Calculated properties

* CoFePdNi (space group No. 10): r2SCAN net moment 1.53 μB/atom; vs expt.: Fe0.25Co0.25Ni0.25Pd0.25 (alloy, Fm-3m): saturation moment per atom = 1.458 μB (50 K, isothermal magnetization curve)
* SnSiO4 (space group No. 65), Ge replacing Si, 1 out of 4: GW (G0W0 from r²SCAN) calculated widest gap near the Fermi level 4.246 eV, calculated gap between filled and empty levels 4.246 eV
* TiZrCN (space group No. 160), O replacing N, 1 out of 7: r2SCAN density of states within about 0.4 eV of the Fermi level 0.294 states/eV per atom
* Cu8Sn (space group I4/mmm), (100) surface, 7.8 Å film: r²SCAN+D3(BJ) (remark: doubtful) density of states within about 0.2 eV of the Fermi level 0.327 states/eV per atom
* rock-salt GaN: PBEsol volume 9.4 Å³/atom; vs expt.: GaN (P63mc): volume = 11.52 Å³/atom (diffraction)
* NiBi2 (space group No. 205), As replacing Bi, 1 out of 16: r2SCAN lattice constant a 6.493 Å, mean distance from the doped site to its 3 nearest neighbours 2.464 Å, change in volume per atom -1.987 %
* Y2NiF8(110) surface (space group No. 12), 16.5 Å thick layer: HSE06 surface energy 1.02 J/m2
* Cd3ZnS4(11-20) surface (space group No. 160), 8.1 Å thick layer: BEEF-vdW electron affinity 4.43 eV
* rock-salt NaH, neutral Na vacancy, supercell size: 54 atoms, chemical potential limit: H-rich: AM05 (remark: doubtful: it includes the strain energy of another functional's geometry) defect formation energy 2.55 eV
* NbCoGe(110) surface (space group No. 216), 14.0 Å thick layer: HSE06 ionization energy 4.38 eV
* WSi3O8 (space group No. 21): SOGGA11 energy of formation -1.85 eV/atom
* Pt5In(010) surface (space group No. 65), 17.9 Å thick layer: HSE06 (remark: doubtful: it includes the strain energy of another functional's geometry) surface energy 1.93 J/m2